With r2SCAN0, we obtain for strontium hexaferrite (SrFe12O19) a net magnetic moment of 0.62 μB/atom. Experiment gives it a saturation moment per atom of 0.625 μB (0 K, derived from saturation polarization).
With revTPSS, we obtain for C15 NbCr2 (Fd-3m) a formation energy of -0.01 eV/atom. Experiment gives it a formation enthalpy of -8.701 kJ/mol (drop solution calorimetry).